Benchmark for Pb2P2O7 (P-1)

Density. Calculations give 6.29 g/cm³ with r²SCAN and 6.08 g/cm³ with HSE. In the lab it is 6.52 g/cm³.

Volume. Calculations give 14.62 Å³/atom with HSE and 14.13 Å³/atom with r²SCAN. Measurements give 13.86 Å³/atom (diffraction).